How well do first-principles methods describe C10H6CrO5 (P-1)?

Volume. Calculations give 10.61 Å³/atom with r2SCAN+rVV10. In the lab it is 11.36 Å³/atom (208 K, diffraction).